Calculated properties

Q: What does HSE06 give for Sc2Mn3Fe (R-3m)?
A: The total magnetic moment per atom is 2.13 Bohr magnetons per atom.

Task: estimate the LDA result for Cd2Fe3Si (No. 166) (+2.4% biaxial strain in the (0001) plane).
Answer: total magnetic moment per atom 0.89 Bohr magnetons per atom

Task: estimate the LDA (VWN) result for ZrTaFe2 (No. 123).
Answer: total magnetic moment per atom 0.24 Bohr magnetons per atom

Q: What does PBEsol+U+SOC give for EuC2 (No. 139) (remark: doubtful: the result may owe much to the strain of another method's geometry)?
A: The total magnetic moment per atom is 2.26 Bohr magnetons per atom.
Experimentally, EuC2 (C2/c) has a saturation moment per atom of 2.233 μB (ceramic, 2.5 K, vibrating sample magnetometry up to 14 T).

Task: estimate the r2SCAN+rVV10 result for Co4Ni (No. 71).
Answer: total magnetic moment per atom 1.61 Bohr magnetons per atom

Q: What does PBEsol give for Nb3W3Mo3Mn2Fe (No. 44)?
A: The total magnetic moment per atom is 0.06 Bohr magnetons per atom.

Task: estimate the optB88-vdW result for Ti5MoN6 (No. 189) (on the lattice of W5MoN6).
Answer: total magnetic moment per atom 0.25 Bohr magnetons per atom

Q: What does PBEsol+SOC give for MnCo3Ga4 (P4/mmm)?
A: The total magnetic moment per atom is 0.29 Bohr magnetons per atom.

Task: estimate the r²SCAN result for AuRh (No. 187) (on the lattice of IrRh).
Answer: total magnetic moment per atom 0.37 Bohr magnetons per atom

Q: What does mBEEF give for MoRuIrO6 (No. 156) (+1% biaxial strain in the (0001) plane)?
A: The total magnetic moment per atom is 0.22 Bohr magnetons per atom.

Task: estimate the HSE06 result for BaSrCaRuO6 (No. 82).
Answer: total magnetic moment per atom 0.20 Bohr magnetons per atom

Task: estimate the HSE06 result for Pb2MnI6 (No. 162).
Answer: total magnetic moment per atom 0.56 Bohr magnetons per atom